Calculated properties

crystal & space group & system & functional & average volume per atom [Å^3/atom] & observed \\
\hline
trigonal ordered ZrSe0.5Te1.5 & P3m1 & - & rVV10 & 30 & - \\
monoclinic ordered Hf0.25Zr0.5Ti0.25O2 & Cm & - & PBE & 14 & - \\
B1 AlAs & - & - & r2SCAN & 18 & AlAs (F-43m): volume = 22.67 Å³/atom (diffraction) \\
CoNi3B2 & Fmm2 & -1.5% uniaxial strain along [001] & PET-OMat-S (machine-learned potential) & 9 & - \\